Simulation summary

1. FeCoB₂ [I-4m2], -0.5% uniaxial strain parallel to [100]: PET-OMat-S (machine-learned potential) energy difference ΔE with respect to the unstrained lattice 0.168 meV per atom, σ (uniaxial, tension positive) -1.355 GPa
2. Pb2ZnSTe2 [P3m1]: RPBE cell volume per atom 38.7 Å³ per atom
3. In₂AlPSb₂ [P3m1], pressurized to 2 GPa: RPBE cell volume per atom 30.7 Å³ per atom
4. TaMoS4, sheet: DFT-LDA work function 6.18 eV
5. SrV₂O₄ [Cmc2₁]: PBE+U net spin moment 0.57 μB per atom
6. trigonal Se [P3₂21], (0001) biaxial strain, ε = +1.6%: HSE06@PBE theoretical direct band gap 1.282 eV; vs experiment: unstrained Se (P3221): smallest direct gap 1.95 eV (at an unstated temperature)
7. NbMoRu₆ [P-6m2]: MACE-MPA-0 (machine-learned potential) enthalpy of formation -0.10 eV atom⁻¹
8. La₄Y₂O₉ [C2/m], pressurized to 5 GPa: DFT (r2SCAN) direction-averaged hole mass m_h (harmonic mean) 1.641 m_0
9. rock-salt ZrN: DFT (PBE) incompressibility 250 GPa; vs experiment: bulk modulus 248 GPa
10. Sn₃Si₅ [P-43m], +2.4% uniaxial strain parallel to [111]: GW (G₀W₀@PBEsol) theoretical direct band gap 0.735 eV
11. LaNbO4 [P-4m2]: SCAN direction-averaged hole mass m_h (harmonic mean) 4.335 m_0
12. La₂CoNi [R3m], pressurized to 6 GPa: DFT (PBE) dilatation ΔV/V -13.88 %